How well do first-principles methods describe Sc2C (R-3m)?

Lattice constant a. Calculations give 3.335 Å with DFT-r2SCAN and 3.298 Å with DFT-PBEsol. Experiment gives 3.337 Å (295 K, powder X-ray diffraction).

Lattice constant c. Calculations give 16.48 Å with DFT-PBEsol and 16.55 Å with DFT-r2SCAN. Measurements give 16.346 Å (295 K, powder X-ray diffraction).